Compound; Symmetry; Case; Functional; Remark; V/N [Å3/atom]; experimental value
Ba2V3O9; P2_1, no. 4; +2.25% uniaxial strain along [001]; r2SCAN meta-GGA; -; 15; unstrained Ba2V3O9 (P21): volume = 14.70 Å³/atom (diffraction)
AuSb; I4/mmm, no. 139; -; r2SCAN meta-GGA; -; 24; -
NbV2; Fd-3m, no. 227; -; DFT-LDA; -; 14; -
Ag4Cd2Si2SeS7; Pm, no. 6; -; r2SCAN meta-GGA; -; 23; -
ZnO; -; -2.4% biaxial strain in the (10-10) plane; GGA-PBEsol; -; 12; unstrained ZnO (P63mc): volume = 11.90 Å³/atom (293 K, diffraction)
Sc3Ru2Ni; P4/mmm, no. 123; -; DFT-LDA; -; 15; -
TiSi3C4; P-4m2; at 8 GPa; r2SCAN meta-GGA; -; 11; -
Hf2Zr2CN3; Pmmm, no. 47; -; r2SCAN meta-GGA; -; 12; -
CrFe2Si; I4/mmm; -; MACE-MPA-0 (machine-learned potential); doubtful; 11; -
Ti2HfMo2; R-3m; -; MACE-MPA-0 (machine-learned potential); -; 17; -
Zr3Ti3Ge2Si; P-62m; -; PET-OMat-S (machine-learned potential); -; 18; -
KAuSeS; Pmc2_1, no. 26; -; optB88-vdW; -; 26; -